SiTe2 (space group Ibam) | rVV10 | volume 34.6 Å³ per atom
Ba2Cl5 (space group Ibam) | HSE06 | volume 28.5 Å³ per atom
SrCaTe2 (space group R-3m) | PET-MAD-S 1.6+D3(BJ) (machine-learned potential) | volume 34.3 Å³ per atom
AcZn2PAsN3 (space group Cm) | PET-OMat-S (machine-learned potential) | volume 15.8 Å³ per atom
Ag4SrAs2 (space group R-3m) | AM05 | volume 20.2 Å³ per atom
MgZnO2 (space group R3m), pressure: 2 GPa | vdW-DF | volume 12.6 Å³ per atom
SnO2 (space group P3221) | MACE-MPA-0 (machine-learned potential) | volume 19.4 Å³ per atom [measured: SnO2 (P42/mnm): volume = 11.91 Å³/atom (diffraction)]
RbIn2TlSe4 (space group P-6m2) | PBEsol | volume 27.1 Å³ per atom
RhCu3Ag (space group Cm) | r2SCAN | volume 13.2 Å³ per atom
MnAu2Ga (space group Fm-3m) | PET-OMat-S (machine-learned potential) | volume 16.6 Å³ per atom
LaAuAl (space group Imm2) | r2SCAN | volume 23.7 Å³ per atom
GaBr (space group C2/m) | PET-OMAD-S+D3(BJ) (machine-learned potential) | volume 29.3 Å³ per atom
ZnAl2Se4 (space group I-42m) | r2SCAN | volume 24.0 Å³ per atom [measured: ZnAl2Se4 (I-4): volume = 23.58 Å³/atom (diffraction)]
Hf2Si (space group I4/mcm) | r2SCAN+SOC | volume 18.5 Å³ per atom
Hf2AlSiGe (space group Cm) | r2SCAN+SOC | volume 17.1 Å³ per atom
B3P2Sb (space group Imm2) | r2SCAN | volume 13.5 Å³ per atom